DFT results

formula; space group; case; lab value; theory; remark; volume [Å³/atom]
Pt2ZnGe2; P-3m1; at 2 GPa; -; r2SCAN+D3(BJ); -; 16.3
monoclinic HfNiSi3; P2/m; +1.6% equibiaxial strain in (100); -; r²SCAN; -; 15.0
monoclinic Ag2As2SeS5; Cm; at p = 3 GPa; -; PBEsol; -; 20.4
tetragonal Sc3O4Br; P4/mmm; -; -; r²SCAN; -; 14.5
monoclinic CdZn4Se3Te2; Cm; +0.8% equibiaxial strain in (001); -; SevenNet-0 (machine-learned potential); -; 27.2
trigonal ZrP2O6H2; P-3m1; -; volume = 12.89 Å³/atom (diffraction); rev-vdW-DF2; -; 12.7
rhombohedral Fe4CoIn2; R-3m; [0001] axis strained uniaxially by +0.75%; -; PBEsol; -; 13.4
β-InSe; P63/mmc; -; -; SevenNet-l3i5+D3(BJ) (machine-learned potential); -; 29.9
C3H6N8; P-1; at 4 GPa; C3H6N8 (P-1) at ambient pressure: volume = 8.57 Å³/atom (150 K, diffraction); PET-OMat-S+D3(BJ) (machine-learned potential); -; 7.5
rhombohedral CaYPTe; R3m; -; -; AM05+U; -; 26.5
monoclinic Ni3Ag2In; C2; at p = 10 GPa; -; CHGNet 0.3.0 (machine-learned potential); -; 13.9
monoclinic CaTiGe2O7; C2; -0.5% equibiaxial strain in (001); -; PBEsol; -; 12.3
monoclinic Ni3Ag6In2; C2/m; -; -; HSE12s+SOC; -; 16.2
hexagonal YPd2Zn3; P6/mmm; -; -; PBEsol; -; 16.6
tetragonal Mn2Zr2CSn2; I4/mmm; -; -; SevenNet-l3i5 (machine-learned potential); -; 17.2
TaMoCN; P3m1; P3m1 order with 12% unlike pairs; -; PET-MAD-S 1.6 (machine-learned potential); -; 10.7
In2SnSe3; P21/m; -; -; r2SCAN+rVV10; -; 26.1
trigonal Cd3Zn3SSe5; P3m1; -; -; Stillinger-Weber (force field); -; 24.6
trigonal C6H10O3; P32; at p = 4 GPa; C6H10O3 (P32) at ambient pressure: volume = 8.81 Å³/atom (180 K, diffraction); r2SCAN+D3(BJ); -; 7.0
Cd6Cu; R-3; -; -; SevenNet-l3i5 (machine-learned potential); -; 20.7
rhombohedral TiSiC2; R3m; ordered, space group R3m, 25% unlike pairs; -; PET-OMAD-S (machine-learned potential); -; 11.6
Hf4Si2CN; P-3m1; -; -; PBEsol; -; 14.8
tetragonal Fe2InO; I41/amd; -; -; r²SCAN; not the ground state; 16.8
tetragonal SrPtGa6; P4/mmm; -; -; PBEsol; -; 19.1